Calculated properties

Mo2V9 [C2/m] by PET-OMat-S (machine-learned potential) → formation energy -0.05 eV/atom
Fe3NiB2 [Fmm2] by r²SCAN+rVV10 (remark: doubtful: it includes the strain energy of another functional's geometry) → formation energy -0.24 eV/atom
S3Sn2 [R-3] by rev-vdW-DF2 → formation energy -0.46 eV/atom; vs experimental value: S3Sn2 (Pnma): formation enthalpy -63 kcal/mol, or -0.546 eV/atom (298 K)
Co4Ge4ScSn2 [I-42m] by r2SCAN → formation energy -0.18 eV/atom
NdPt [Cmcm] by r2SCAN → formation energy -1.26 eV/atom; vs experimental value: NdPt (Pnma): formation enthalpy -208.8 kJ/mol, or -1.082 eV/atom (direct synthesis calorimetry at 1477 K)
ordered Sc0.5In0.5N [P3m1] by r2SCAN → formation energy -1.01 eV/atom
AsCaP2 [P-1] by rev-vdW-DF2 (remark: doubtful: it includes the strain energy of another functional's geometry) → formation energy -0.64 eV/atom
Ba2O8Zr3 [C2/m] by HSE06 → formation energy -3.40 eV/atom
MgO4W [C2/c] by OFR2 (remark: doubtful: it includes the strain energy of another functional's geometry) → formation energy -2.41 eV/atom; vs experimental value: MgO4W (P2/c): formation enthalpy -1517 kJ/mol (298 K, Kubaschewski's thermochemical tables)
NbPtCu [P-6m2] by HSE06 (remark: doubtful: it includes the strain energy of another functional's geometry) → formation energy -0.45 eV/atom
Rh3SiY2 [P6_3/mmc] by PET-OMat-S (machine-learned potential) → formation energy -0.93 eV/atom
InAlSe2 [P-1] by PET-OMat-S (machine-learned potential) → formation energy -0.69 eV/atom
In3Ga2As4Sb [Cm] by r²SCAN+SOC (remark: doubtful: it includes the strain energy of another functional's geometry) → formation energy -0.36 eV/atom
AgLa2Si [P2_1/m] by PET-MAD-S 1.6 (machine-learned potential) → formation energy -0.54 eV/atom
Cs2PtIClBr2 [Pm] by r²SCAN+D3(BJ) → formation energy -1.48 eV/atom
BaRhZn2 [R3m] by PBEsol → formation energy -0.30 eV/atom